We ran r2SCAN on Cd2Zn4SeS5 (space group P1) (+3% uniaxial strain along [001]) and found that its average volume per atom is 22 Å3/atom.

We ran r2SCAN on Cu2Si (space group R-3m) and found that its E_f is 0.0 eV/atom.

We ran HLE16 on BaLuF5 (space group P4/mmm) and found that its average electronic part of the relative permittivity is 2.279, its n∞ (orientational average) is 1.510 and its birefringence (ne − no) is -0.034.

When TiAgAl2 (space group Fm-3m) is calculated with EAM (force field), the single-crystal elastic constant C11 is 77.74 GPa, the single-crystal elastic constant C12 is 81.79 GPa and the single-crystal elastic constant C44 is 43.68 GPa.

When Zn3HgW2O8 (space group P1) is calculated with r2SCAN, the calculated smallest valence-to-conduction band gap at the same k-point is 1.581 eV.

We ran PET-MAD-S 1.6 (machine-learned potential) on CsNaSeF6 (space group P312) (+2% biaxial strain in the (0001) plane) and found that its strain energy Es is 1.904 meV/atom and its avg. in-plane stress (+ = tension) is 0.741 GPa.

We ran HSE06 on Zr2As (space group I4/mmm) (at 16 GPa) and found that its density of electronic states g(E) within roughly 0.2 eV on either side of the Fermi level is 0.424 states/eV per atom.

When Sr4IrRu (space group P4/mmm) is calculated with OFR2, the average volume per atom is 31 Å3/atom.

When MgZn3STe3 (space group Amm2) is calculated with r2SCAN, the reciprocal of the direction-averaged inverse hole effective mass is 0.311 m_0.

We ran r2SCAN+D3(BJ) on ZrNb2ReS8 (space group P3m1) (+1.6% biaxial strain in the (0001) plane) and found that its density of electronic states g(E) within roughly 0.4 eV on either side of the Fermi level is 0.436 states/eV per atom, its electron spin polarization in an energy window around EF is -23.14 %, its highest spin moment of any atom is 0.474 Bohr magnetons, its strain energy Es is 7.607 meV/atom and its avg. in-plane stress (+ = tension) is 3.735 GPa.

When F (space group C2/m) (at 4.5 GPa) is calculated with HSE06+D3, the frequency of the lowest Γ-point optical mode (negative values denote imaginary frequencies) is 98.84 1/cm.

When Lu2AsTe (space group R-3m) is calculated with r2SCAN, the crystallographic density Dx is 9.149 g/cm³, the mean NN distance is 2.863 Å, the length of lattice vector a is 4.099 Å, the lattice parameter c is 20.67 Å and the avg. NN distance at the Lu site (6 neighbors) is 2.934 Å.

When Ba2ZrSnO6 (space group Fm-3m) is calculated with HSE12, the calculated band gap is 6.6 eV. When BaZr0.5Sn0.5O3 (alloy, Pm-3m) is measured, the band gap is 4.2 eV (UV-vis diffuse reflectance at room temperature).

When CsAuMgTe2 (space group Cmme) is calculated with r2SCAN (remark: without LO-TO splitting), the maximum zone-center phonon frequency (no LO-TO splitting) is 285 1/cm.

We ran PBEsol on WMo2CoRu (space group Fmm2) and found that its average volume per atom is 14 Å3/atom.

When vacancy-ordered double perovskite Cs2TeCl6 (space group Fm-3m) is calculated with r2SCAN, the electron effective mass m* is 0.66 m_0.

We ran MEAM (force field) on MoPt (space group Pmma) (-0.5% uniaxial strain along [001]) (remark: without LO-TO splitting) and found that its maximum zone-center phonon frequency (no LO-TO splitting) is 340 1/cm.

When Cu2Al3 (space group I4/mmm) is calculated with rev-vdW-DF2, the average volume per atom is 14 Å3/atom.

When Zr6ScGa2O3 (space group C2/m) is calculated with r2SCAN, the frequency of the lowest Γ-point optical mode (negative values denote imaginary frequencies) is 74.00 1/cm.

When SrSnTe2 (space group Cm) is calculated with HSE06, the calculated band gap is 1.1 eV.

We ran r2SCAN on GaIn4As5 (space group Cm) and found that its crystallographic density Dx is 5.502 g/cm³, its mean NN distance is 2.570 Å, its length of lattice vector a is 14.11 Å, its b-axis lattice constant is 4.252 Å, its lattice parameter c is 10.43 Å and its β (conventional cell) is 119.4 °.

When Hf2NbGa (space group P4/mmm) is calculated with LDA, the average volume per atom is 18 Å3/atom.

When CaLaZr2O6 (space group R32) (on the lattice of CaLaTi2O6) is calculated with MS-PBEl, the density of electronic states g(E) within roughly 0.2 eV on either side of the Fermi level is 0.360 states/eV per atom.

We ran r2SCAN on NbTa2Mo3 (space group Cmm2) and found that its average volume per atom is 17 Å3/atom.

When In3BN4 (space group P-43m) is calculated with HSE06, the VRH Poisson's ratio is 0.291, the polycrystalline longitudinal sound velocity is 6.605 km s⁻¹, the polycrystalline transverse sound velocity is 3.587 km s⁻¹ and the Debye temperature from elastic constants is 515.2 K.

When Ti8Mo2NiPt (space group I4/mmm) is calculated with EAM (force field), the average volume per atom is 16 Å3/atom.

When ZrSe (space group P4/nmm) is calculated with HSE06+D3(BJ), the density of electronic states g(E) within roughly 0.4 eV on either side of the Fermi level is 0.444 states/eV per atom.

When SrCa2Cu (space group P4mm) is calculated with PET-OMat-S (machine-learned potential), the frequency of the lowest Γ-point optical mode (negative values denote imaginary frequencies) is 64.23 1/cm.

When AgCuZnGeSe4 (space group I-4) is calculated with r2SCAN (remark: without LO-TO splitting), the maximum zone-center phonon frequency (no LO-TO splitting) is 249 1/cm.

When CoIr3Pt8 (space group C2/m) is calculated with HISS, the density of electronic states g(E) within roughly 0.4 eV on either side of the Fermi level is 0.407 states/eV per atom, the electron spin polarization in an energy window around EF is -13.18 % and the highest spin moment of any atom is 2.531 Bohr magnetons.

When Y2AgO2 (space group I4/mmm) is calculated with r2SCAN, the density of electronic states g(E) within roughly 0.2 eV on either side of the Fermi level is 0.178 states/eV per atom.

When Al2AsSb (space group P-4m2) (-1.2% biaxial strain in the (001) plane) is calculated with PET-OMAD-S (machine-learned potential), the frequency of the lowest Γ-point optical mode (negative values denote imaginary frequencies) is 76.95 1/cm, the Tr(κL)/3 at 300 K is 36.32 W/(m·K), the κL (⊥ c, 300 K) is 37.23 W/(m·K), the κL along the c axis at 300 K is 34.49 W/(m·K) and the κl,avg (300 K, no isotope scattering) is 36.88 W/(m·K).